We ran PBE0-1/3 on Sn2ZnCdAs4 (I-4) (P = 6 GPa) and found that its calculated direct gap Eg,dir is 2.034 eV.
When InScGaN3 (P2/m) is calculated with HISS, the calculated direct gap Eg,dir is 2.450 eV.
When Al4GaN5 (I-4) (P = 5 GPa) is calculated with HSE06, the calculated direct gap Eg,dir is 4.992 eV.
We ran HSE06 on PbSnBe2P4 (I-4) and found that its calculated direct gap Eg,dir is 1.196 eV.
When AlInSc2N4 (R-3m) (+0.75% equibiaxial strain in (0001)) is calculated with PBEsol, the calculated direct gap Eg,dir is 2.087 eV.
When GeSi3 (P2/m) is calculated with HSE12, the calculated direct gap Eg,dir is 1.400 eV.
When Zn2Mg2S3Te (Amm2) (P = 1 GPa) is calculated with HSE06, the calculated direct gap Eg,dir is 2.022 eV.
When InPO4 (Cmmm) is calculated with M06, the calculated direct gap Eg,dir is 3.595 eV.
When SnTe (Cmc21) is calculated with r2SCAN+rVV10, the calculated direct gap Eg,dir is 0.925 eV. When SnTe (NaCl type, Fm-3m) is measured, the band gap is 0.3 eV.
We ran MGGAC on Cd2RaSb2 (P-3m1) and found that its calculated direct gap Eg,dir is 0.800 eV.
We ran GW (G0W0 from PBEsol) on Li3Cs3Sb2 (R-3m) and found that its calculated direct gap Eg,dir is 2.234 eV.
We ran HSE06 on AlIn3P4 (Amm2) and found that its calculated direct gap Eg,dir is 1.902 eV. In experiments on AlIn3P4 (alloy, P63mc), the band gap is 2.05 eV (nanostructure, 300 K, cathodoluminescence).
When Ir3CoSb4Te4 (R3) (+1.2% equibiaxial strain in (0001)) is calculated with PBEsol, the calculated direct gap Eg,dir is 0.809 eV.
We ran HSE06 on LiNa2BiCl6 (R3) and found that its calculated direct gap Eg,dir is 5.072 eV.
We ran v2-sregTM on AlB2N3 (P3m1) (P = 10 GPa) and found that its calculated direct gap Eg,dir is 4.346 eV.
We ran PBEsol on BaCd2P2 (I4/mmm) (remark: doubtful: the gap is so narrow that the bands may be crossed or inverted) and found that its calculated direct gap Eg,dir is 0.346 eV. When BaCd2P2 (P-3m1) is measured, the band gap is 1.46 eV (powder, photoluminescence).
When YCsSe2 (R3m) (constrained to the CsScSe2 lattice) is calculated with LDA, the calculated direct gap Eg,dir is 1.943 eV.
When RhCuS2 (R-3m) is calculated with PBEsol, the calculated direct gap Eg,dir is 0.967 eV.
We ran r2SCAN on K2InBr5 (C2) and found that its calculated direct gap Eg,dir is 3.362 eV.
We ran HSE06 on RbK2ScCl6 (R-3) (+1.5% uniaxial strain along [11-20], other dimensions held) and found that its calculated direct gap Eg,dir is 5.886 eV.
We ran PBEsol on SrHfO3 (Cmcm) (-2% biaxial strain in the (001) plane) and found that its calculated direct gap Eg,dir is 3.813 eV. Experimentally, SrHfO3 (Pnma) has a band gap of 6.1 eV (film, spectroscopic ellipsometry).
We ran HSE06 on Al5N2As3 (I-4m2) and found that its calculated direct gap Eg,dir is 2.135 eV and its mh* (harmonic average over directions) is 0.406 m_0.
When SnNaI3 (Cmc21) is calculated with rVV10, the calculated direct gap Eg,dir is 2.115 eV.
We ran LDA on AlGaMgO4 (Imma) and found that its calculated direct gap Eg,dir is 4.081 eV.
We ran HSE06 on Ca3S2Te (P-3m1) and found that its calculated direct gap Eg,dir is 2.985 eV.
We ran CAM-B3LYP on Al2Ag2Se2TeS (P1) and found that its calculated direct gap Eg,dir is 4.973 eV.
When Nb2InK3O8 (P-3m1) is calculated with B3LYP+SOC, the calculated direct gap Eg,dir is 6.203 eV.
We ran GW (G0W0 from r2SCAN) on Sr2NH (P-3m1) (constrained to the Ba2NH lattice) and found that its calculated direct gap Eg,dir is 2.655 eV.
We ran GW (G0W0 from r2SCAN) on wurtzite BP (P63mc) ([0001] axis strained by -3.6%, remaining dimensions unchanged) and found that its calculated direct gap Eg,dir is 3.522 eV. As measured, BP (F-43m) has a smallest direct gap of 4.25 eV (film, photo- and electroreflectance).
We ran HSE06 on wurtzite BeO (P63mc) ([1-100] axis strained by +2%, remaining dimensions unchanged) and found that its calculated direct gap Eg,dir is 9.332 eV. As measured, unstrained BeO (wurtzite, P63mc) has a band gap of 10.6 eV.
We ran DD-r2SCANH+SOC on Al3GaBAs5 (R3m) and found that its calculated direct gap Eg,dir is 0.881 eV.
When orthorhombic SiS2 (Ibam) (+5.4% shear strain between [100] and [010]) is calculated with HSE06+D3(BJ), the calculated direct gap Eg,dir is 4.269 eV.